First-principles data

rhombohedral Co1 Pd1 in R-3m was studied in GGA-PBEsol, where its DOS within ~0.2 eV of EF equals 1.153 states/eV per atom, its Fermi velocity averaged over the Fermi surface equals 3.394 10⁵ m/s, its spin polarisation in the vicinity of the Fermi level equals -74.58 % and its highest spin magnetic moment among all atomic sites equals 1.939 Bohr magnetons. Measurements on Co0.5Pd0.5 (alloy, Fm-3m) find an ordered moment of 1.97 μB (for Co, magnetic diffuse neutron scattering).
V3NbC4 in Cmmm was studied in r²SCAN, where its DOS within ~0.2 eV of EF equals 0.474 states/eV per atom.
ZnAl2 in P-3m1 (-1% biaxial strain in the (0001) plane) was studied in r²SCAN, where its DOS within ~0.2 eV of EF equals 0.329 states/eV per atom, its Fermi velocity averaged over the Fermi surface equals 13.20 10⁵ m/s, its elastic strain energy equals 2.146 meV atom⁻¹ and its average in-plane normal stress (+ tensile, − compressive) equals -2.408 GPa.
t-platinum dibismuthide (-4.5% biaxial (0001) strain at constant perpendicular cell length) was studied in GGA-PBE, where its DOS within ~0.2 eV of EF equals 0.336 states/eV per atom.
Within PBE+D3(BJ), hexagonal Nb1 S4 W1 in P-6m2 is found to have a DOS within ~0.2 eV of EF of 0.421 states/eV per atom.
NaPt3Al in P6/mmm was studied in r²SCAN (remark: doubtful), where its DOS within ~0.2 eV of EF equals 0.301 states/eV per atom.
Within AM05, CoNi2Si6 in P-3m1 is found to have a DOS within ~0.2 eV of EF of 0.194 states/eV per atom.
Within LDA, NbSeTe in P-6m2 is found to have a DOS within ~0.2 eV of EF of 1.062 states/eV per atom.
Within GGA-PBE, rhombohedral C2 Hf1 Ta1 in R-3m is found to have a DOS within ~0.2 eV of EF of 0.284 states/eV per atom and a Fermi velocity averaged over the Fermi surface of 7.320 10⁵ m/s.
Within GGA-PBE, rhombohedral As3 P1 Sn6 in R-3m (remark: doubtful) is found to have a DOS within ~0.2 eV of EF of 0.277 states/eV per atom.
L10 NiFe in P4/mmm (biaxial ε∥ = +0.5%, (001) plane) was studied in r²SCAN, where its DOS within ~0.2 eV of EF equals 0.630 states/eV per atom, its Fermi velocity averaged over the Fermi surface equals 4.820 10⁵ m/s, its spin polarisation in the vicinity of the Fermi level equals -53.52 %, its highest spin magnetic moment among all atomic sites equals 2.923 Bohr magnetons, its elastic strain energy equals 0.150 meV atom⁻¹ and its average in-plane normal stress (+ tensile, − compressive) equals 1.045 GPa. Experiment gives unstrained Fe0.5Ni0.5 (alloy, Fm-3m) an ordered moment of 2.54 μB (single crystal, for Fe, 300 K, disordered, neutron scattering).
tetragonal Se5 Ta1 V1 in I4mm was studied in GGA-PBEsol, where its DOS within ~0.2 eV of EF equals 0.662 states/eV per atom, its spin polarisation in the vicinity of the Fermi level equals 2.59 % and its highest spin magnetic moment among all atomic sites equals 0.085 Bohr magnetons.